## Mg2SiGeO6 (C2/m)
r²SCAN results
direction-averaged lattice contribution to the thermal conductivity at 300 K: 9.339 W/(m·K)
isotopically pure lattice thermal conductivity κ_pure at 300 K, averaged over x, y and z: 9.444 W/(m·K)

## rhombohedral AlLaO3 (R-3c), under uniaxial strain of -0.8% in the [0001] direction
PET-OMAD-S (machine-learned potential) results
direction-averaged lattice contribution to the thermal conductivity at 300 K: 7.045 W/(m·K)
phonon thermal conductivity perpendicular to the c-axis at 300 K: 6.377 W/(m·K)
lattice thermal conductivity parallel to c (300 K): 8.383 W/(m·K)
isotopically pure lattice thermal conductivity κ_pure at 300 K, averaged over x, y and z: 7.051 W/(m·K)
experimental value: unstrained AlLaO3 (R-3c): thermal conductivity 0.32 W/(cm K) (single crystal, substrate at superconducting YBCO bolometer operating temperature), thermal conductivity 9 W/(m K) (295 K)

## kesterite SnZnCu2Se4, under uniaxial strain of -2% in the [001] direction
PET-OMAD-S (machine-learned potential) results
direction-averaged lattice contribution to the thermal conductivity at 300 K: 6.219 W/(m·K)
phonon thermal conductivity perpendicular to the c-axis at 300 K: 6.241 W/(m·K)
lattice thermal conductivity parallel to c (300 K): 6.177 W/(m·K)
isotopically pure lattice thermal conductivity κ_pure at 300 K, averaged over x, y and z: 6.298 W/(m·K)
experimental value: unstrained SnZnCu2Se4 (I-4): thermal conductivity 3.2 W/(m K), thermal conductivity 3.3 W/(m K) (300 K)

## wurtzite CdSe (P63mc)
r²SCAN results
direction-averaged lattice contribution to the thermal conductivity at 300 K: 8.026 W/(m·K)
phonon thermal conductivity perpendicular to the c-axis at 300 K: 7.773 W/(m·K)
lattice thermal conductivity parallel to c (300 K): 8.533 W/(m·K)
isotopically pure lattice thermal conductivity κ_pure at 300 K, averaged over x, y and z: 8.232 W/(m·K)
experimental value: thermal conductivity 0.063 W/(cm K) (300 K), thermal conductivity 6.2 W/(m K) (hexagonal, point group 6mm, single crystal, in the basal plane, 293 K), thermal conductivity 6.9 W/(m K) (hexagonal, single crystal, along c)

## B1 CaTe, (001)-plane biaxial strain: -2.4%
PET-OMat-S (machine-learned potential) results
direction-averaged lattice contribution to the thermal conductivity at 300 K: 11.31 W/(m·K)
phonon thermal conductivity perpendicular to the c-axis at 300 K: 12.78 W/(m·K)
lattice thermal conductivity parallel to c (300 K): 8.362 W/(m·K)
isotopically pure lattice thermal conductivity κ_pure at 300 K, averaged over x, y and z: 11.79 W/(m·K)

## MgHgTe2 (P3m1), at 1 GPa
PET-MAD-S 1.6 (machine-learned potential) results
direction-averaged lattice contribution to the thermal conductivity at 300 K: 2.080 W/(m·K)
phonon thermal conductivity perpendicular to the c-axis at 300 K: 2.296 W/(m·K)
lattice thermal conductivity parallel to c (300 K): 1.647 W/(m·K)
isotopically pure lattice thermal conductivity κ_pure at 300 K, averaged over x, y and z: 2.096 W/(m·K)

## Cd3MgTe4 (P3m1)
PET-OMat-S (machine-learned potential) results
direction-averaged lattice contribution to the thermal conductivity at 300 K: 4.222 W/(m·K)
phonon thermal conductivity perpendicular to the c-axis at 300 K: 4.431 W/(m·K)
lattice thermal conductivity parallel to c (300 K): 3.805 W/(m·K)
isotopically pure lattice thermal conductivity κ_pure at 300 K, averaged over x, y and z: 4.292 W/(m·K)

## ZnMgSe2 (R3m), (0001)-plane biaxial strain: +3%
r²SCAN results
direction-averaged lattice contribution to the thermal conductivity at 300 K: 9.196 W/(m·K)
phonon thermal conductivity perpendicular to the c-axis at 300 K: 9.538 W/(m·K)
lattice thermal conductivity parallel to c (300 K): 8.511 W/(m·K)
isotopically pure lattice thermal conductivity κ_pure at 300 K, averaged over x, y and z: 9.581 W/(m·K)

## 2H-InCuO2 (P63/mmc)
PBEsol results
direction-averaged lattice contribution to the thermal conductivity at 300 K: 25.06 W/(m·K)
phonon thermal conductivity perpendicular to the c-axis at 300 K: 20.93 W/(m·K)
lattice thermal conductivity parallel to c (300 K): 33.31 W/(m·K)
isotopically pure lattice thermal conductivity κ_pure at 300 K, averaged over x, y and z: 25.61 W/(m·K)

## SnSi3 (P-6m2), under uniaxial strain of -0.5% in the [0001] direction
PET-OMat-S (machine-learned potential) results
direction-averaged lattice contribution to the thermal conductivity at 300 K: 32.30 W/(m·K)
phonon thermal conductivity perpendicular to the c-axis at 300 K: 38.76 W/(m·K)
lattice thermal conductivity parallel to c (300 K): 19.38 W/(m·K)
isotopically pure lattice thermal conductivity κ_pure at 300 K, averaged over x, y and z: 35.01 W/(m·K)

## ZnNaAsO4 (I-4)
r²SCAN results
direction-averaged lattice contribution to the thermal conductivity at 300 K: 3.053 W/(m·K)
phonon thermal conductivity perpendicular to the c-axis at 300 K: 3.324 W/(m·K)
isotopically pure lattice thermal conductivity κ_pure at 300 K, averaged over x, y and z: 3.060 W/(m·K)

## HfCuTlSe3 (Cmcm)
PET-OMat-S (machine-learned potential) results
direction-averaged lattice contribution to the thermal conductivity at 300 K: 0.653 W/(m·K)
isotopically pure lattice thermal conductivity κ_pure at 300 K, averaged over x, y and z: 0.656 W/(m·K)

## InAlPAs (R3m), -0.5% biaxial strain in the (0001) plane
PET-MAD-S 1.6 (machine-learned potential) results
direction-averaged lattice contribution to the thermal conductivity at 300 K: 33.50 W/(m·K)
phonon thermal conductivity perpendicular to the c-axis at 300 K: 35.38 W/(m·K)
lattice thermal conductivity parallel to c (300 K): 29.75 W/(m·K)
isotopically pure lattice thermal conductivity κ_pure at 300 K, averaged over x, y and z: 33.58 W/(m·K)

## zincblende GaSb, at 4.5 GPa
PBEsol results
direction-averaged lattice contribution to the thermal conductivity at 300 K: 30.43 W/(m·K)
isotopically pure lattice thermal conductivity κ_pure at 300 K, averaged over x, y and z: 31.42 W/(m·K)
experimental value: GaSb (zincblende, F-43m) at ambient pressure: thermal conductivity 0.35 W/(cm K) (300 K)

## rhombohedral NbLiO3 (R3c), at 6 GPa
PET-OMat-S (machine-learned potential) results
direction-averaged lattice contribution to the thermal conductivity at 300 K: 5.469 W/(m·K)
phonon thermal conductivity perpendicular to the c-axis at 300 K: 4.896 W/(m·K)
lattice thermal conductivity parallel to c (300 K): 6.615 W/(m·K)
isotopically pure lattice thermal conductivity κ_pure at 300 K, averaged over x, y and z: 5.481 W/(m·K)
experimental value: NbLiO3 (R3c) at ambient pressure: thermal conductivity 4.6 W/(m K), thermal conductivity 4.5 W/(m K) (single crystal, in the basal plane, 300 K), thermal conductivity 4.4 W/(m K) (single crystal, along c, 300 K)

## HgMg3Se4 (P-43m), (111)-plane biaxial strain: +1.6%
PET-MAD-S 1.6 (machine-learned potential) results
direction-averaged lattice contribution to the thermal conductivity at 300 K: 3.381 W/(m·K)
phonon thermal conductivity perpendicular to the c-axis at 300 K: 3.377 W/(m·K)
lattice thermal conductivity parallel to c (300 K): 3.388 W/(m·K)
isotopically pure lattice thermal conductivity κ_pure at 300 K, averaged over x, y and z: 3.473 W/(m·K)